When ordered BaSn0.5Ge0.5 [Amm2] is calculated with hybrid DFT (HSE06), the transverse speed of sound in a polycrystal is 1.942 km/s and the elastic Debye temperature is 193.1 K.

We ran DFT (PBEsol) on orthorhombic Bi2SiO5 [Cmc21] (under biaxial strain of -1.5% in the (100) plane, other dimensions fixed) and found that its static dielectric constant is 30.9. In the lab, unstrained Bi2SiO5 (orthorhombic, Cmc21) shows a static permittivity of 30.

When ordered In0.25Ga0.75As [Pmm2] (-0.5% (010) biaxial strain) is calculated with PET-OMAD-S (machine-learned potential), the energy relative to the unstrained cell is 0.495 meV/atom and the mean in-plane stress, positive in tension is -0.642 GPa.

We ran DFT (r2SCAN) on NiO [R-3m] (-0.75% uniaxial strain along [11-20]) and found that its highest zone-centre vibration of the computed cell is 521.5 cm⁻¹, its largest spin moment on one atom is 1.591 μB, its energy relative to the unstrained cell is 0.385 meV/atom and its uniaxial stress, positive in tension is -1.823 GPa. In experiments on unstrained NiO (rhombohedral, R-3m), the ordered moment is 2 μB (for Ni, neutron diffraction).

When MgTa2O6 [C2/m] is calculated with PBEsol+U (remark: doubtful), the hole mass (harmonic mean over directions) is 2.897 m_e.

We ran DFT (PBEsol) on CaGa3 [Pm-3m] and found that its lowest optical phonon at the zone centre (negative if imaginary) is 75.36 cm⁻¹.

When Hf2TaN [Cmmm] (cell parameters taken from Hf2ZrN) is calculated with LDA (VWN), the theoretical band gap is 0.00 eV.

We ran DFT (PBEsol) on IrNiCu4 [P4/mmm] and found that its lowest optical phonon at the zone centre (negative if imaginary) is 79.87 cm⁻¹, its resistivity from phonons at 300 K (in the basal plane) is 7.523 μΩ cm, its resistivity from phonons at 300 K (along c) is 17.60 μΩ cm and its electrons' mean free path at 300 K is 9.924 nm.

When PdGa [P213] is calculated with PET-OMat-S (machine-learned potential), the volume is 15.3 Å³ per atom. Experiment gives it a volume of 14.68 Å³/atom (295 K, diffraction).

When Cs2Na2OAt2 [I4/mmm] is calculated with DFT (PBEsol), the bulk modulus is 13 GPa.

We ran DFT (r2SCAN) on LiGaSeS [I212121] (under biaxial strain of +1.5% in the (001) plane, other dimensions fixed) and found that its mean distance to the nearest neighbour is 2.380 Å and its longest distance from S to its first shell of neighbours is 2.494 Å.

When Rb2PbCd2Se4 [C2/m] (+2% uniaxial strain along [010]) is calculated with DFT (r2SCAN), the lattice constant a is 16.55 Å, the lattice constant b is 4.491 Å, the lattice constant c is 8.186 Å, the density is 5.316 g/cm³, the mean distance to the nearest neighbour is 2.890 Å and the shortest distance from Cd to its first shell of neighbours is 2.583 Å.

We ran DFT-LDA on PbCdSn2Te4 [P2/m] (-2.4% axial strain in the [001] direction) and found that its theoretical band gap is 0.00 eV.

We ran r²SCAN+D3(BJ) on VF2Cl2 [P2/c] (under 4.5 GPa pressure) (remark: without LO-TO splitting) and found that its highest zone-center phonon frequency is 595 cm⁻¹.

When MgCd2Zn2S5 [Imm2] (+1% biaxial strain in the (001) plane) is calculated with PET-OMat-S (machine-learned potential) (remark: without LO-TO splitting), the highest zone-center phonon frequency is 366 cm⁻¹.

We ran hybrid DFT (HSE06) on ordered Ga0.75Al0.25P [P-4m2] (cell parameters taken from Ga3AlAs4) and found that its theoretical smallest direct gap is 2.054 eV.

We ran DFT (r2SCAN) on Ag4Al3 [Immm] (-2% (001) biaxial strain) and found that its density of states within about 0.2 eV of the Fermi level is 0.227 states/eV per atom, its energy relative to the unstrained cell is 6.797 meV/atom and its mean in-plane stress, positive in tension is -3.454 GPa.

We ran DFT-LDA on ordered PbCdS0.5Se1.5 [Pm] and found that its volume is 24.2 Å³ per atom.

We ran hybrid DFT (HSE06) on Hf4C [Pm-3m] and found that its theoretical band gap is 0.00 eV.

We ran DFT (PBEsol) on φ-AgIn2 (under biaxial strain of -3% in the (001) plane, other dimensions fixed) and found that its density of states within about 0.2 eV of the Fermi level is 0.359 states/eV per atom and its mean in-plane stress, positive in tension is -5.737 GPa.

We ran AM05 on ordered Na0.5Li0.5BeSb [P-3m1] (+1.2% axial strain in the [11-20] direction) and found that its energy relative to the unstrained cell is 0.787 meV/atom and its uniaxial stress, positive in tension is 1.165 GPa.

We ran TM on WMoPtNi [Pmmm] and found that its volume is 14.1 Å³ per atom.

We ran SevenNet-0 (machine-learned potential) on La5In [P4/mmm] (remark: doubtful: it relaxed to a cell whose proportions differ from the given one's by over 8%) and found that its elastic constant C44 is 5.01 GPa, its Poisson's ratio (Hill average) is 0.448, its longitudinal speed of sound in a polycrystal is 2.376 km/s, its transverse speed of sound in a polycrystal is 0.727 km/s and its elastic Debye temperature is 75.21 K.

When Rb2AuH5 [I4mm] (+3.6% (001) biaxial strain) is calculated with HISS+SOC, the theoretical band gap is 2.94 eV.

When BaCN2 [R-3m] (under biaxial strain of +1% in the (0001) plane, other dimensions fixed) is calculated with G0W0+BSE, the binding energy of the lowest direct exciton is 1.347 eV, the energy of the lowest bright exciton is 4.931 eV and the refractive index at 589 nm with excitons is 1.868.

We ran DFT (r2SCAN) on Ra2LaFeO6 [Fm-3m] (remark: not the ground state) and found that its net magnetic moment is 0.30 μB per atom.

We ran DFT (r2SCAN) on layered hexagonal MgMoN2 (+1% axial strain in the [0001] direction) (remark: without LO-TO splitting) and found that its highest zone-center phonon frequency is 784 cm⁻¹.

When B7N2P4As [R3m] is calculated with AM05 (remark: doubtful: it includes the strain energy of another functional's geometry), the formation energy is -0.26 eV per atom.

We ran DFT (r2SCAN) on CaZnSn [F-43m] (remark: doubtful) and found that its resistivity at 300 K is 39.1 μΩ cm.

When Ca3MgO4 [Pmmm] is calculated with mBEEF, the formation energy is -3.04 eV per atom.

When HgGa4Bi4Te [R3m] is calculated with DFT (PBEsol) (remark: without LO-TO splitting), the highest zone-center phonon frequency is 192 cm⁻¹.

When ordered CdBr1.25Cl0.75 [Pm] is calculated with r²SCAN+D3(BJ), the mean distance from Br to its 3 nearest neighbours is 2.769 Å and the mean distance from Cl to its 3 nearest neighbours is 2.665 Å.